Simulation summary

PBE run on Cd8Zn3HgS2Se10 (space group P1), Bi substituting for Se (site 4 of 10), 1 in 10 finished: lattice constant a = 8.215 Å, lattice constant b = 8.457 Å, lattice constant c = 11.26 Å, mean distance from the doped site to its 4 nearest neighbours = 2.783 Å, change in volume per atom = 2.483 %
PBEsol run on NbVGa6 (space group C2/m) finished: density of states within about 0.4 eV of the Fermi level = 0.287 states/eV per atom
AM05 run on monoclinic ordered Sr0.5Ca0.5Cd2Sb2 (0 1 0) (space group C2/m, #12), 4.7 Å thick film finished: electron affinity = 2.90 eV
PBE run on trigonal SnSeTe (11-20) (space group P3m1, #156), 4.1 Å thick film finished: density of states within about 0.2 eV of the Fermi level = 0.687 states/eV per atom
PBE run on cinnabar-type HgSe (space group P3121), (10-10) surface, 6.1 Å film finished: computed band gap = 0.81 eV [lab value: bulk HgSe (F-43m): band gap = 0.0 eV (zero-gap material)]
PBE run on orthorhombic Mn2Fe3 intermetallic (space group Immm, #71) (remark: doubtful) finished: formation energy = 0.04 eV per atom
PBE run on antifluorite Li2O (1 1 0), 13.1 Å thick film finished: electron affinity = 1.43 eV
PBE run on triclinic SnSiGeO6 (space group P1, #1) finished: static dielectric constant = 6.3
HSE06@PBE run on barium sulfide BaS, (110)-oriented film, ≈11 Å thick, Ba → Ca substitution at the outermost Ba sites finished: electron affinity = 2.67 eV
PBE+D3(BJ) run on WMoTe4 (space group Pmn21), sheet, 2 layers finished: cleavage energy = 0.59 J/m²
MS2 run on NbSSe (space group R3m), sheet, 3 layers finished: density of states within about 0.2 eV of the Fermi level = 0.871 states/eV per atom
PBE run on gallium antimonide GaSb, (1 1 0)-oriented surface, 13.0 Å thick film finished: ionization potential = 4.34 eV [lab value: ionisation energy = 4.91 eV ((110) face)]
LDA run on 1T-TiSe2 (space group P-3m1) finished: density of states within about 0.2 eV of the Fermi level = 0.324 states/eV per atom, mean Fermi velocity = 4.252 10⁵ m/s
PBE run on InAl2GaO6 (space group R3), neutral Ga vacancy, 40-atom cell, from the pure elements finished: formation energy = 8.65 eV
PBE run on cinnabar-type CdTe (space group P3221), (10-10) surface, 5.3 Å film finished: surface energy = 0.22 J/m²
HSE06@PBE run on tetragonal niobium nitride NbN (1 1 0) (space group I41md, #109), 17.5 Å thick film finished: ionization potential = 3.01 eV
BLYP+D3(BJ) run on cubic strontium silicide SrSi2 (0 0 1) (space group P4332, #212), 6.5 Å thick film finished: work function = 2.66 eV
PBE+D4 run on tetragonal ordered InAs0.6Sb0.4 (1 0 0) (space group I-4m2, #119), 6.7 Å thick film finished: ionization potential = 4.57 eV
WC run on monoclinic ordered Ga0.6Al0.4P0.8As0.2 (0 1 0) (space group Cm, #8), 5.8 Å thick film finished: electron affinity = 5.11 eV
r2SCAN run on trigonal indium gallium aluminum nitride InGa4AlN6 (space group P3m1, #156) finished: computed widest gap near the Fermi level = 1.472 eV, computed gap between filled and empty levels = 1.472 eV
HSE06@PBE run on InAl2PAs2 (space group Cm) finished: computed smallest direct gap = 1.992 eV
SCAN run on 4H-ZnS (space group P63mc), (10-10) surface, 16.7 Å film finished: ionization potential = 6.08 eV [lab value: ZnS (phase not stated): ionisation energy = 7.5 eV (photothreshold)]
PET-OMAD-S (machine-learned potential) run on SnGeSeTe (space group R3m), (11-20) surface, 8.5 Å film finished: surface energy = 0.29 J/m²
HSE06@PBE run on orthorhombic GeSi5 (0 1 0) (space group Imm2, #44), H-terminated 17.4 Å slab finished: electron affinity = 3.47 eV
Stillinger-Weber (force field) run on trigonal ordered Cd0.5Zn0.5S (space group P3m1, #156) finished: volume = 22.2 Å³ per atom
LDA run on marcasite-type RuSb2 (remark: doubtful: it includes the strain energy of another functional's geometry) finished: formation energy = -0.18 eV per atom [lab value: formation enthalpy = -50.39 kJ/mol (powder, high-temperature direct synthesis calorimetry)]
mBJ run on gamma-Sn3N4, neutral point defect V_Sn (6-fold site), 28 atoms per supercell finished: net spin moment of the cell = 4 μB, largest spin moment on one atom = 0.604 μB
PBEsol run on GeSi3 (space group C2/m) finished: computed widest gap near the Fermi level = 0.434 eV, computed gap between filled and empty levels = 0.434 eV
r2SCAN run on monoclinic SiO2 (0 1 0) (space group Cc, #9), 4.4 Å thick film finished: ionization potential = 8.71 eV [lab value: SiO2 (amorphous): ionisation energy = 9.4 eV]
rev-vdW-DF2 run on trigonal GeBi2Sb2Te7 (space group P3m1, #156), point defect Pb_Bi (site 1 of 2), sublattice concentration 1/6 finished: substitution energy = 0.11 eV
PBE+D3(BJ) run on rhombohedral ordered In0.4Al0.6P0.4As0.6 (space group R3m, #160) finished: hole mass (harmonic mean over directions) = 0.249 m_e
r2SCAN run on TaNbC (space group P3m1), Sc substituting for Nb (site 1 of 3), 16.7% Sc finished: density of states within about 0.4 eV of the Fermi level = 0.399 states/eV per atom